Calculated properties

We ran revPBE on a (010) slab of AlGa<sub>2</sub>N<sub>3</sub> (Imm2) (4.8 Å film) (remark: doubtful: it includes the strain energy of another functional's geometry) and found that its specific surface energy is 1.79 J/m2.

We ran GGA-PBE on the (100) surface of Ta2O5 (Cmmm) (9.7 Å film) and found that its mean nearest-neighbour (NN) spacing is 1.927 Å, its separation of the film's two opposite outermost atomic planes is 8.668 Å and its closest atom–atom distance is 1.857 Å.

When arsenic triselenide (C2/m) is calculated with DFT-LDA, the calculated minimum direct energy gap is 0.572 eV. Experimentally, As2Se3 (phase not stated) has a smallest direct gap of 2.2 eV (single crystal, optical absorption and photoconduction).

When the (001) surface of α-Sr2VO4 (I4/mmm) (12.6 Å film) is calculated with r2SCAN+rVV10, the vacuum work function is 2.05 eV.

We ran GGA-PBE on a (100) slab of NbTi<sub>3</sub> (I4/mmm) (4.0 Å film) and found that its mean nearest-neighbour (NN) spacing is 2.681 Å, its separation of the film's two opposite outermost atomic planes is 1.931 Å and its closest atom–atom distance is 2.664 Å.

When a (101) slab of dizirconium silicide (I4/mcm) (6.2 Å film) is calculated with RPBE (remark: doubtful: it includes the strain energy of another functional's geometry), the specific surface energy is 1.92 J/m2.

When a neutral Te vacancy (site 2 of 4) in WSeTe (Cm) (24-atom cell, from the pure elements) is calculated with rVV10, the E<sub>form</sub> is 2.60 eV.

When the (100) surface of R-Nb2O5 (C2/m) (19.3 Å film) is calculated with GGA-PBEsol, the EA is 4.56 eV. As measured, Nb2O5 (phase not stated) has an electron affinity of 4.33 eV.

We ran PBE+D3(BJ) on 4H-gallium selenide and found that its average volume per atom is 24.6 Å3/atom. When it is measured, the volume is 24.41 Å³/atom (diffraction).

When a (101) slab of AlTh<sub>2</sub> (I4/mcm) (11.2 Å film) is calculated with r²SCAN, the D(E) averaged from about 0.2 eV below to about 0.2 eV above E<sub>F</sub> is 1.189 states/eV per atom.

We ran PET-OMat-S+D3(BJ) (machine-learned potential) on a sheet of epsilon-gallium telluride (2 layers) and found that its cleaving energy is 0.31 J/m2.

When the (11-20) surface of CdHgBe2S4 (P3m1) (7.5 Å film) is calculated with GGA-PBEsol, the EA is 4.03 eV.

We ran DFT-LDA on a (11-20) slab of Si<sub>2</sub>CGe (P3m1) (6.9 Å film) and found that its VBM depth below vacuum is 4.53 eV.

We ran GGA-PBEsol on NiCoFe<sub>2</sub>B<sub>2</sub> (Fmm2) and found that its D(E) averaged from about 0.2 eV below to about 0.2 eV above E<sub>F</sub> is 0.994 states/eV per atom, its spin polarization ratio near the Fermi energy is -29.33 % and its largest atomic spin magnetic moment is 1.664 Bohr magnetons.

When Si3C2Sn (Cmc21) is calculated with optB88-vdW (remark: doubtful: it includes the strain energy of another functional's geometry), the heat of formation is 0.37 eV atom⁻¹.

When a (100) slab of WTiO<sub>5</sub> (Pmn2<sub>1</sub>) (9.5 Å film) is calculated with vdW-DF-C09, the VBM depth below vacuum is 6.42 eV.